First-principles data

compound & space group & case & method & remark & result & experiment \\
\hline
rhombohedral AlScLa$_{2}$O$_{6}$ & #148 & - & DFT (PBEsol) & - & ε(0) 34 & - \\
Nb3InN4 & Pm-3m & - & DFT (PBEsol) & - & cell volume per atom 11 Å³/atom & - \\
trigonal Sn$_{3}$Cu$_{2}$AuNi$_{6}$ (10-10) surface & #164 & slab thickness = 10.9 Å & DFT (PBEsol) & - & electron work function 4.6 eV & - \\
chalcostibite copper antimony disulfide (010) surface & - & slab thickness = 9.6 Å & HSE06 hybrid DFT & - & calculated electronic band gap 1.5 eV & CuSbS2 (Pnma): band gap = 1.5 eV (direct, p-type) \\
AlHfN2F & P-6m2 & (11-20) surface, 8.3 Å film & optB88-vdW & - & ionization energy 4.2 eV & - \\
triclinic NbTi$_{2}$N$_{3}$ & #2 & neutral N-site vacancy (site 3 of 4), relative to the pure elements, supercell of 24 atoms & MACE-MPA-0 (machine-learned potential) & - & formation energy 1.7 eV & - \\
6H-Ru$_{2}$Ba$_{3}$LiO$_{9}$ & - & substitutional Mo on the Ru site, 1 in every 4 substituted & DFT (PBE) & not the ground state; doubtful & energy of substitution -4.8 eV & - \\
M'-lutetium tantalate (010) surface & #13 & slab thickness = 16.2 Å & DFT (PBEsol) & - & conduction band minimum below the vacuum level 3.7 eV & - \\
rock-salt tin selenide (001) surface & #225 & slab thickness = 6.0 Å & BLYP & - & calculated smallest direct gap 1.041 eV & bulk SnSe (orthorhombic (GeS-type, Pnma)): smallest direct gap = 1.07 eV (single crystal, 20 K, photoreflectance) \\
B1 aluminum nitride (001) surface & - & slab thickness = 6.1 Å & DFT (PBEsol) & - & ionization energy 4.9 eV & AlN (P63mc): ionisation energy = 9.5 eV (air-exposed epitaxial film, unchanged after sputter and anneal, synchrotron ARUPS) \\
cubic Cs$_{4}$I$_{3}$Br & #229 & neutral O interstitial, relative to the pure elements, supercell of 32 atoms & RPBE & doubtful: it includes the strain energy of another functional's geometry & formation energy 0.6 eV & - \\
orthorhombic PtTiSi$_{2}$ (100) surface & #31 & slab thickness = 8.0 Å & r2SCAN meta-GGA & - & surface energy 1.1 J m⁻² & - \\
tetragonal Ag$_{2}$ClI & #99 & - & PBE+D3(BJ) & - & cell volume per atom 25 Å³/atom & - \\
HfTiMo2Si4 & C2/m & (100) surface, 18.8 Å film & optB88-vdW & doubtful: it includes the strain energy of another functional's geometry & surface energy 2.2 J m⁻² & - \\
Hf3CN2 & I4/mmm & - & DFT (PBE) & - & lattice parameter a 3.235 Å; unit-cell parameter c 13.81 Å; mass density 13.22 g/cc; average distance from each atom to its closest neighbor 2.273 Å; minimum distance between any two atoms 2.258 Å & - \\
rhombohedral Co$_{2}$NbScSb$_{2}$ & #160 & substitutional Hf on the Sc site, 1 in every 4 substituted & MACE-MPA-0 (machine-learned potential) & - & energy of substitution 0.4 eV & - \\
tetragonal NiRuSi$_{4}$ (101) surface & #123 & slab thickness = 9.6 Å & r2SCAN meta-GGA & - & density of states within about 0.2 eV of the Fermi energy 0.511 states/eV per atom & - \\
tetragonal InPt$_{5}$As & #123 & neutral Pt-on-As antisite defect, simulation box of 28 atoms & vdW-DF-cx & - & density of states within about 0.4 eV of the Fermi energy 0.499 states/eV per atom & - \\
tetragonal Cd$_{2}$SSe (110) surface & #123 & slab thickness = 11.0 Å & DFT (PBEsol) & - & electron work function 5.1 eV & - \\
rhombohedral Zn$_{5}$Se$_{2}$Te$_{3}$ (11-20) surface & #160 & slab thickness = 8.4 Å & DFT (PBE) & - & calculated electronic band gap 1.8 eV & - \\
trigonal AlGa$_{2}$N$_{3}$ & #156 & substitutional P on the N site (site 1 of 6), 1 in every 24 substituted & DFT (PBEsol) & - & lattice parameter a 3.190 Å; unit-cell parameter c 15.54 Å; doped-site bond distance d$_{avg}$, averaged over the 4 nearest neighbours 2.181 Å; change in cell volume per atom 2.997 % & - \\
trigonal NiCoFe & #156 & - & EAM (force field) & - & cell volume per atom 11 Å³/atom & - \\
In2Ga2S3Se & Pm & Cd substituting for In (next to 1 Ga, 2 S and 1 Se), 1 in 8 & DFT (PBE) & - & energy of substitution 1.0 eV & - \\
tungsten disulfide & - & substitutional P on the S site in a sheet, 1 in every 24 substituted & vdW-DF-cx & doubtful: the moment doesn't fit the electron count, so bands are partly filled on this k-mesh & total spin magnetic moment of the cell 0.552 μB; maximum site-projected spin moment 0.095 μB & - \\
indium monotelluride & - & (110) slab, approximately 11 Å thick, with Pb on the outermost In sites & DFT (PBE) & - & density of states within about 0.2 eV of the Fermi energy 0.377 states/eV per atom & - \\
trigonal GaIn$_{2}$P$_{3}$ (11-20) surface & #156 & slab thickness = 4.1 Å & optB88-vdW & - & calculated smallest direct gap 2.066 eV & - \\
cubic gallium antimonide (110) surface & - & slab thickness = 17.1 Å & PET-OMat-S (machine-learned potential) & - & surface energy 0.4 J m⁻² & - \\
InGaO3 & R32 & neutral H interstitial, 40-atom cell, from the pure elements & r2SCAN meta-GGA & - & formation energy 1.6 eV & - \\
rhombohedral In$_{2}$ScYN$_{4}$ (11-20) surface & #166 & slab thickness = 8.3 Å & DFT-LDA & - & electron work function 4.1 eV & - \\
orthorhombic FeKCl$_{3}$ (001) surface & #62 & slab thickness = 21.3 Å & DFT-LDA & - & calculated electronic band gap 0.0 eV & - \\
tetragonal bismuth oxyselenide & #139 & substitutional P on the Se site, 1 in every 5 substituted & DFT (PBEsol) & - & lattice parameter a 3.857 Å; unit-cell parameter c 12.21 Å; doped-site bond distance d$_{avg}$, averaged over the 20 nearest neighbours 3.509 Å; change in cell volume per atom -0.377 % & - \\
tetragonal Ti$_{2}$CaSrO$_{6}$ & #121 & - & DFT (PBE) & - & calculated electronic band gap 2.3 eV & - \\